GGA-PBEsol gives SbBN2 in R3m a unit-cell parameter a of 2.889 Å, a unit-cell edge length c of 17.57 Å, a calculated density of 6.299 g/cm3, a mean NN distance of 1.729 Å and a separation of the closest pair of atoms of 1.532 Å.

LDA gives rock-salt VC(001) in Fm-3m (18.8 Å thick film) (remark: doubtful: it includes the strain energy of another functional's geometry) a surface formation energy of 1.73 J/m². As measured, VC (Fm-3m) has a mean surface energy of 1.35 J/m².

LDA gives a sheet of SnCuO2 in P4mm (2 layers) an energy of cleavage of 0.28 J/m².

r²SCAN predicts that the (001) surface of CuZn2As2O8 in P-1 (6.3 Å film) has a largest atomic spin magnetic moment of 0.675 μ_B.

LAK predicts that rutile-type ZrO2 in P42/mnm (remark: doubtful: it includes the strain energy of another functional's geometry) has an E_form of -3.77 eV/atom. Measurements on ZrO2 (baddeleyite, P21/c) find a formation enthalpy of -1097.5 kJ/mol (298.15 K).

LDA predicts that TiNbCu2(100) in P2/m (9.6 Å thick film) has an electronic DOS in a window of about ±0.2 eV centered on the Fermi energy of 1.103 states/eV per atom.

r²SCAN predicts that ordered Sn0.2Si0.8C in R3m has a computed widest gap in the density of states around E_F of 1.326 eV and a computed energy of the lowest unoccupied state relative to the highest occupied state of 1.326 eV.

r2SCAN+D3(BJ) predicts that Mo-site Nb (Nb_Mo) (next to 5 S and 1 Se) in ordered MoSSe0.75Te0.25 in Pm (with 12.5% niobium) has a unit-cell parameter a of 5.687 Å, a unit-cell parameter b of 3.291 Å, a unit-cell edge length c of 12.68 Å, a ⟨d_NN⟩ (dopant site, 6-fold coordination) of 2.472 Å and a relative variation of the volume per atom of 0.281 %.

HSE06@PBE predicts that a sheet of Janus SnSSe in P3m1 (3 layers) (remark: doubtful) has a CBM depth below vacuum of 5.56 eV.

GGA-PBE predicts that Ge substituting for P in zinc-blende BP in F-43m (1 in 27) has a unit-cell parameter a of 4.556 Å, a ⟨d_NN⟩ (dopant site, 4-fold coordination) of 2.059 Å and a relative variation of the volume per atom of 0.613 %.

MACE-MPA-0 (machine-learned potential) predicts that CoAgCu2 in P-6m2 has a Hill-averaged shear modulus G_H of 39.07 GPa, a Young's modulus (Voigt–Reuss–Hill average) of 105.4 GPa, a c11 of 191.0 GPa, a c12 of 116.0 GPa, a c13 of 64.70 GPa and a c33 of 185.6 GPa.

GGA-PBEsol predicts that the (001) surface of SnS2 in Fd-3m (7.8 Å film) has a computed direct gap E_g,dir of 1.010 eV. When bulk SnS2 (P-3m1) is measured, the smallest direct gap is 2.88 eV (optical measurement).

r²SCAN predicts that N-site Se (Se_N) in AlN in Fm-3m (substituted fraction x = 1/16) (remark: doubtful: it includes the strain energy of another functional's geometry) has a ΔE_sub of 9.91 eV.

r2SCAN+D3(BJ) predicts that N substituting for O (next to 1 Ta) in Ba2ScTaO6 in P4/mmm (1 in 24) has a ΔE_sub of 5.71 eV.

RPBE predicts that ordered Sc0.5In0.5N in I41/amd (remark: doubtful: it includes the strain energy of another functional's geometry) has an E_form of -0.56 eV/atom.

PW91 gives ordered Ge0.5Si0.5O2(110) in C2221 (15.2 Å thick film) an E_vac − E_VBM of 8.29 eV.

GGA-PBEsol gives MgZnO2 in C2/m a unit-cell parameter a of 9.955 Å, a unit-cell parameter b of 3.002 Å and a unit-cell edge length c of 8.477 Å.

GGA-PBEsol gives ordered Hf0.5Zr0.5S2 in Pc a calculated density of 5.710 g/cm3, a mean NN distance of 2.510 Å, a unit-cell parameter a of 6.081 Å, a unit-cell parameter b of 5.995 Å, a unit-cell edge length c of 6.348 Å and a β angle of the conventional unit cell of 90.19 °.

GGA-PBE predicts that Sn-site Al (Al_Sn) in ordered MgSn0.5Si0.5N2 in I-4 (substituted fraction x = 1/4) has a ΔE_sub of -1.20 eV.

r²SCAN predicts that Te substituting for Sb (site 3 of 6) in In2GaAl3Sb6 in Cm (8.33% Te) has a unit-cell parameter a of 14.79 Å, a unit-cell parameter b of 4.488 Å, a unit-cell edge length c of 12.66 Å, a ⟨d_NN⟩ (dopant site, 4-fold coordination) of 2.867 Å and a relative variation of the volume per atom of 1.570 %.

LDA gives a sheet of YInTe2Cl2 in Pc (2 layers) (remark: doubtful) a CBM depth below vacuum of 4.18 eV.

PET-MAD-S 1.6 (machine-learned potential) predicts that NaNbO3(11-20) in R3c (11.0 Å thick film) has a surface formation energy of 0.99 J/m².

revPBE+D3 gives CsCl-type CsI(110) (6.6 Å thick film) a CBM depth below vacuum of 1.43 eV. As measured, CsI (Pm-3m) has an electron affinity of 0.1 eV.

LDA gives a free-standing 2D crystal of VSeTe in P-3m1 (1 ML) (remark: doubtful) an electron work function of 5.46 eV.